{"formula": "Hf3ZrS8", "sg": "No. 164", "case": "atomically thin sheet, thickness 1 layer", "xc": "WC", "effective mass of electrons [m_0]": 0.39}
{"formula": "HfSiO4", "sg": "I41/amd", "case": "Zr substituting for Hf, 1 in 6", "xc": "SevenNet-l3i5+D3(BJ) (machine-learned potential)", "substitution energy E_sub [eV]": 0.65}
{"formula": "SnSSe", "sg": "No. 156", "xc": "LDA", "formation energy from the elements [eV per atom]": -0.39}
{"formula": "Re2MoO9", "sg": "Cmmm", "case": "neutral O vacancy (site 3 of 4), 24-atom cell", "xc": "PBE", "remark": "doubtful", "near-Fermi-level density of states (DOS, window half-width ≈ 0.4 eV) [states/eV per atom]": 0.374}
{"formula": "Sn2S3Se", "sg": "No. 44", "case": "selenium-site chlorine (Cl_Se), 1 out of 4", "xc": "LDA", "remark": "doubtful: it includes the strain energy of another functional's geometry", "substitution energy E_sub [eV]": -0.96}
{"formula": "CoNiB2", "sg": "No. 31", "xc": "r2SCAN+rVV10", "remark": "doubtful: it includes the strain energy of another functional's geometry", "formation energy from the elements [eV per atom]": -0.28}
{"formula": "SiSn", "sg": "No. 1", "case": "silicon-site phosphorus (P_Si) (site 4 of 4), 1 out of 16", "xc": "PBE", "remark": "doubtful", "near-Fermi-level density of states (DOS, window half-width ≈ 0.4 eV) [states/eV per atom]": 0.152}
{"formula": "CsKTe3", "sg": "No. 36", "case": "(110) facet, film thickness 20.8 Å", "xc": "PW91", "remark": "doubtful: it includes the strain energy of another functional's geometry", "specific surface energy [J m⁻²]": 0.17}
{"formula": "YB6", "sg": "No. 221", "xc": "LDA", "mean atomic volume [Å3/atom]": 9.4}
{"formula": "In2AsP", "sg": "No. 156", "case": "(11-20) facet, film thickness 6.3 Å", "xc": "LDA", "calculated band gap [eV]": 1.02}
{"formula": "CdHgZnS3", "sg": "No. 156", "case": "(11-20) facet, film thickness 6.1 Å", "xc": "LDA", "E_vac − E_VBM [eV]": 5.99}
{"formula": "Hf3ZrMoWN6", "sg": "R3", "case": "neutral Hf vacancy (site 2 of 3), 48-atom cell", "xc": "r2SCAN", "remark": "doubtful: the cell's symmetry or starting geometry may have kept it from a lower structure", "largest displacement of a host atom [Å]": 0.299}
{"formula": "Ga3AlAs3Sb", "sg": "No. 8", "xc": "PBEsol", "calculated band gap [eV]": 0.35}
{"formula": "NaFeAs", "sg": "No. 129", "case": "(100) facet, film thickness 5.9 Å", "xc": "r2SCAN", "remark": "doubtful", "workfunction [eV]": 3.13, "measured": "NaFeAs (P4/nmm): work function 2.45 eV (on the (001) face, by laser photoemission, on a cleaved crystal)"}
{"formula": "ScInAl2O6", "sg": "No. 164", "case": "(10-10) facet, film thickness 11.2 Å", "xc": "LDA", "E_vac − E_VBM [eV]": 6.07}
{"formula": "Ta3Nb5", "sg": "No. 47", "xc": "PET-OMat-S (machine-learned potential)", "mean atomic volume [Å3/atom]": 18.3}
{"formula": "TaWS4", "sg": "P-6m2", "case": "neutral S vacancy (next to 3 W), 24-atom cell", "xc": "r2SCAN+D3(BJ)", "mean radial shift ⟨Δr⟩ of the defect's first neighbours (negative if inward) [Å]": -0.032, "largest displacement of a host atom [Å]": 0.036}
{"formula": "NaSbO2", "sg": "No. 15", "xc": "PBEsol", "remark": "without LO-TO splitting", "highest-frequency Γ mode without LO–TO splitting [1/cm]": 580}
{"formula": "Mg3Zn2O5", "sg": "R-3m", "case": "Bi substituting for Zn, 1 in 14", "xc": "PET-MAD-S 1.6 (machine-learned potential)", "substitution energy E_sub [eV]": 3.88}
{"formula": "FeCu", "sg": "P4/mmm", "case": "(110) surface, 3.5 Å film", "xc": "PBEsol", "workfunction [eV]": 4.63}
{"formula": "Mo6PtAl", "sg": "No. 200", "case": "neutral aluminum on the platinum site (Al_Pt), relative to the pure elements, supercell of 32 atoms", "xc": "r2SCAN", "remark": "doubtful: it includes the strain energy of another functional's geometry", "defect formation enthalpy ΔHf [eV]": -0.12}
{"formula": "K8TiPbO8", "sg": "No. 1", "xc": "MACE-MPA-0 (machine-learned potential)", "isotropic aggregate VS [km s⁻¹]": 2.138, "elastic Debye temperature θD [K]": 259.2}
{"formula": "LiMnNbO4", "sg": "P4322", "case": "F substituting for O (site 1 of 2), 1 in 16", "xc": "PBE", "remark": "doubtful", "calculated maximum gap around the Fermi energy [eV]": 0.818}
{"formula": "Ruddlesden-Popper Ba2SnO4", "sg": "No. 139", "xc": "revPBE", "calculated band gap [eV]": 2.87}